{"compound": "orthorhombic ordered Ta0.5Nb0.5P", "space_group": "Imm2", "method": "DFT (PBE)", "lowest Γ-point phonon frequency excluding acoustic modes (imaginary reported as negative) [cm⁻¹]": 157.3}
{"compound": "orthorhombic MgInAlO4", "space_group": "Imma", "method": "DFT (PBE)", "calculated minimum direct band gap [eV]": 2.562}
{"compound": "trigonal Sn2S2SeTe", "space_group": "P3m1", "method": "r²SCAN+rVV10", "lowest Γ-point phonon frequency excluding acoustic modes (imaginary reported as negative) [cm⁻¹]": -146.8}
{"compound": "Ti3Nb3Al2C4", "space_group": "P3m1", "system": "-2% uniaxial strain along [11-20]", "method": "PET-MAD-S 1.6 (machine-learned potential)", "E_strain [meV per atom]": 5.386, "uniaxial stress σ (positive in tension) [GPa]": -6.729}
{"compound": "monoclinic ordered In0.625Al0.375N", "space_group": "C2/m", "system": "C2/m ordering, 50% unlike pairs", "method": "PET-OMat-S (machine-learned potential)", "V/N [Å^3/atom]": 11.3}
{"compound": "monoclinic ordered NiSi0.25Ge0.75", "space_group": "P2_1/m", "method": "PET-OMat-S (machine-learned potential)", "lowest Γ-point phonon frequency excluding acoustic modes (imaginary reported as negative) [cm⁻¹]": 73.84}
{"compound": "orthorhombic WO3", "space_group": "Cmcm", "method": "PET-OMAD-S (machine-learned potential)", "V/N [Å^3/atom]": 14.0, "measured": "WO3 (P21/c): volume = 13.24 Å³/atom (diffraction)"}
{"compound": "phenacite-type Ge3N4", "method": "DFT (PBEsol)", "a [angstrom]": 8.094, "cell parameter along the c axis [angstrom]": 3.098, "density [g/cm³]": 5.176, "⟨dNN⟩ [angstrom]": 1.846, "minimum first-shell coordination distance d_min of Ge [angstrom]": 1.843, "maximum first-shell Ge–neighbour separation r_max [angstrom]": 1.859, "measured": "a = 8.038, c = 3.074 Å (powder); Ge3N4 (rhombohedral, R-3): density = 5.25 g/cm³ (pycnometry)"}
{"compound": "Pb2TeS", "space_group": "P4/mmm", "system": "+5.4% shear strain between [110] and [001]", "method": "HSE06 hybrid DFT", "calculated E_gap [eV]": 0.50}
{"compound": "monoclinic Pb3HfTi2O9", "space_group": "Cm", "method": "r2SCAN meta-GGA", "V/N [Å^3/atom]": 13.3}
{"compound": "GaSe", "system": "two-dimensional (2D) nanosheet, isotropic in-plane strain of +2.25%", "method": "DFT (PBEsol)", "remark": "without LO-TO splitting", "highest Γ-point phonon frequency [cm⁻¹]": 297}
{"compound": "hexagonal ReSTe", "space_group": "P6_3mc", "method": "vdW-DF2", "remark": "doubtful: it relaxed to a cell whose proportions differ from the given one's by over 8%", "DOS near EF (about ±0.2 eV) [states/eV per atom]": 1.140}
{"compound": "zinc-blende CdS", "space_group": "F-43m", "system": "-1% uniaxial strain along [001]", "method": "r2SCAN meta-GGA", "E_strain [meV per atom]": 0.230, "uniaxial stress σ (positive in tension) [GPa]": -0.252}
{"compound": "tetragonal LiTl3Ga3Bi", "space_group": "P4mm", "method": "revPBE+D3(BJ)", "remark": "doubtful", "DOS near EF (about ±0.2 eV) [states/eV per atom]": 0.254}
{"compound": "CsTlBr3", "space_group": "Fm-3m", "method": "SevenNet-l3i5 (machine-learned potential)", "heat of formation [eV atom⁻¹]": -1.22}
{"compound": "cubic SrCaNbTiO6", "space_group": "F-43m", "method": "DFT (PBEsol)", "remark": "doubtful: it includes the strain energy of another functional's geometry", "heat of formation [eV atom⁻¹]": -3.04}
{"compound": "rhombohedral Fe2Co2PdPtMnNi", "space_group": "R3m", "method": "optB86b-vdW", "total magnetic moment per atom [μB/atom]": 1.73}
{"compound": "umangite (Cu3Se2)", "system": "+1.5% equibiaxial strain in (001)", "method": "PET-OMat-S (machine-learned potential)", "V/N [Å^3/atom]": 17.9, "measured": "unstrained Cu3Se2 (P-421m): volume = 17.56 Å³/atom (diffraction)"}
{"compound": "2H-CuGaO2", "space_group": "P63/mmc", "system": "+1.6% biaxial strain in the (0001) plane", "method": "AM05", "remark": "without LO-TO splitting", "highest Γ-point phonon frequency [cm⁻¹]": 734, "measured": "unstrained CuGaO2 (rhombohedral delafossite, R-3m): highest zone-centre phonon = 729 cm⁻¹ (Raman spectroscopy)"}
{"compound": "AsSbSTe2", "system": "two-dimensional (2D) nanosheet", "method": "MACE-MPA-0 (machine-learned potential)", "remark": "without LO-TO splitting", "highest Γ-point phonon frequency [cm⁻¹]": 220}
{"compound": "Fe5Co2Pd2Mn", "space_group": "Amm2", "method": "DFT (PBEsol)", "total magnetic moment per atom [μB/atom]": 1.85}
{"compound": "AlBN2", "space_group": "P3m1", "method": "mBJ", "remark": "doubtful", "average electron effective mass [m_0]": 1.13}
{"compound": "orthorhombic ordered ZnS0.5Se0.5", "space_group": "Pmn2_1", "system": "+1.6% equibiaxial strain in (010)", "method": "vdW-DF-cx", "E_strain [meV per atom]": 3.547, "average in-plane stress (σxx + σyy)/2 (tensile > 0) [GPa]": 1.716}
{"compound": "orthorhombic HfMoNbN3", "space_group": "Imm2", "method": "DFT (PBEsol)", "V/N [Å^3/atom]": 10.7}